Calculated properties

r²SCAN predicts that monoclinic K4(H6TeO6)(P4O12)·2H2O (space group No. 15) has a mean K Bader volume of 20.1 Å3, a mean H Bader volume of 1.8 Å3, a mean P Bader volume of 2.9 Å3, a mean Te Bader volume of 8.4 Å3 and a mean O Bader volume of 17.3 Å3.
r²SCAN gives SrBiO3 (space group R-3) a number of 6s electrons per bismuth atom in filled states of 1.4, a DOS-weighted average of E − E_VBM over occupied Bi 6s states of -8.87 eV, a number of 6p electrons per bismuth atom in filled states of 1.2, a DOS-weighted average of E − E_VBM over occupied Bi 6p states of -4.54 eV, a number of 2p electrons per oxygen atom in filled states of 5.1 and a DOS-weighted average of E − E_VBM over occupied O 2p states of -2.73 eV.
r2SCAN+rVV10 predicts that In2Se (space group P63/mmc) has a C_abs/V of a small sphere in water (400–700 nm) of 12 μm²/μm³ and a C_abs/V of a small sphere in water (700–1350 nm) of 2.4 μm²/μm³.
r²SCAN predicts that monoclinic sodium scandium diphosphate (space group No. 14) has a number of 3d electrons per scandium atom in filled states of 1.1, a DOS-weighted average of E − E_VBM over occupied Sc 3d states of -3.37 eV, a number of 3p electrons per phosphorus atom in filled states of 1.1, a DOS-weighted average of E − E_VBM over occupied P 3p states of -5.04 eV, a number of 2p electrons per oxygen atom in filled states of 5.0 and a DOS-weighted average of E − E_VBM over occupied O 2p states of -2.64 eV.
r²SCAN gives orthorhombic Ag2Au7Ge2 (space group No. 71) a number of 4d electrons per silver atom in filled states of 9.9, a centroid of the occupied Ag 4d PDOS (EF = 0) of -4.61 eV, a number of 5d electrons per gold atom in filled states of 9.7, a centroid of the occupied Au 5d PDOS (EF = 0) of -4.66 eV, a number of 4s electrons per germanium atom in filled states of 1.7 and a centroid of the occupied Ge 4s PDOS (EF = 0) of -8.66 eV.
r2SCAN+rVV10 gives monoclinic C5H7BClNO2 (space group No. 7) a V/N of 10.0 Å³/atom. In the lab, it shows a volume of 10.33 Å³/atom (90 K, diffraction).
r²SCAN predicts that LiSrBO3 (space group P21/c) has an energy offset between the first and second valence bands of 0.00 eV.
r²SCAN gives Co2RhGa4 (space group I4/mmm) a V/N of 13.8 Å³/atom.